Calculated properties

Compound, Space group, System, Functional, Remark, Result, measured
TaVW2, P2/m, -, PET-OMat-S (machine-learned potential), -, min. optical phonon freq. at Γ (imag. as negative) 128.2 cm⁻¹, -
TiYSc2O6, P4/mmm, -, PBEsol, -, atomic volume 12.4 Å3/atom, -
WMo3Te8, Imm2, (010) in-plane biaxial strain of +1%, r²SCAN+rVV10, doubtful, conduction-band effective mass 0.51 m_e, -
zinc-blende GaP, F-43m, -, PET-OMAD-S (machine-learned potential), -, bulk elastic modulus 78 GPa, "bulk modulus = 87.5 GPa (zinc blende, single crystal, single-crystal XRD in diamond anvil cell)"
Y2Mn2O7, Fd-3m, "+2% biaxial strain in the (110) plane, other dimensions held", PBEsol, -, net magnetization 0.55 μB/atom, "unstrained Y2Mn2O7 (Fd-3m): saturation moment per atom = 0.4818 μB (powder, 5 K, magnetization versus field)"
Mo2SeTe3, P3m1, -2% strain applied along the [0001] axis, rev-vdW-DF2, -, average transverse strain 0.173 %, -
CsCl-type RuSi, Pm-3m, "+3% biaxial strain in the (110) plane, other dimensions held", PBEsol, -, N(E) within ~0.2 eV of EF 0.133 states/eV per atom; E_strained − E_unstrained 38.88 meV per atom; mean in-plane stress σ∥ (positive = tensile) 15.77 GPa, -
Ge5Si9, C2, (001) in-plane biaxial strain of +1.6%, r2SCAN, -, atomic volume 21.5 Å3/atom, -
rutile GeO2, P42/mnm, +1% biaxial strain in the (100) plane, HSE06, -, calculated smallest direct gap 3.470 eV, "unstrained GeO2 (rutile, P42/mnm): band gap = 4.68 eV"
VPd5Br2, -, ultrathin sheet, PBE, -, calculated bandgap 0.00 eV, -
Ca6SnPbO2, Fm-3m, -, LDA, -, calculated bandgap 0.00 eV, -
Mg2HfZrO6, P4/mmm, -, MACE-MPA-0 (machine-learned potential), -, atomic volume 13.8 Å3/atom, -